DFT results

Compound	Symmetry	Case	Functional	Remark	Theoretical bandgap energy [eV]	experimental value
ReRu4Ir3	P3m1	-	DFT (PBEsol)	-	0.00	-
Cu3TaAs2I2	Cmm2, No. 35	under 3 GPa pressure	r²SCAN0	-	1.69	-
cubic BaZrO3	Pm-3m	-	HSE06 hybrid DFT	-	4.61	band gap 5.0 eV (perovskite, powder, optical spectroscopy)
ordered PtS0.5Se1.5	P1, No. 1	-	optB88-vdW	doubtful: it relaxed to a cell whose proportions differ from the given one's by over 8%	0.00	-
Ga2BAs3	P3m1, No. 156	+2% biaxial strain parallel to (0001), zero out-of-plane strain	HSE06 hybrid DFT	-	0.42	-
brookite (TiO2)	-	(010) plane strained biaxially by -0.8%	DFT (PBE)	-	2.41	unstrained TiO2 (brookite, Pbca): band gap 3.2 eV (direct)
KCuH2O2	C2	-	HSE06 hybrid DFT	-	4.12	-
Sr2HfZrO6	Pmm2	-	LAK	-	4.26	-
InAlN2	P3m1	-	GW (G0W0@PBE)	-	1.38	Al0.5In0.5N (alloy, wurtzite, P63mc): optical gap 2.56 eV (film, sputtered on sapphire, degenerate n-type 10^20-10^21 cm-3, Burstein-Moss shifted)
ordered W0.5Mo0.5S0.5Se1.5	P3m1, No. 156	-1% uniaxial deformation along [11-20]	B3LYP	-	1.67	-
Nb2O5	I4/mmm	-	HSE06@PBE	-	2.91	Nb2O5 (amorphous): band gap 3.4 eV
MgSnSiO5	Amm2, No. 38	[001] axis strained by +2.4%, remaining dimensions unchanged	DFT (PBE)	-	1.89	-
WSiC2	P3m1, No. 156	-3.6% biaxial strain parallel to (0001), zero out-of-plane strain	r2SCAN meta-GGA	-	0.00	-
InGa3S4	P3m1	-	HSE06@PBE	-	2.07	-
KLaTi2O6	Amm2, No. 38	-	r2SCAN meta-GGA	-	2.51	-
TaMnB2	Amm2, No. 38	-	DFT (PBE)	-	0.00	-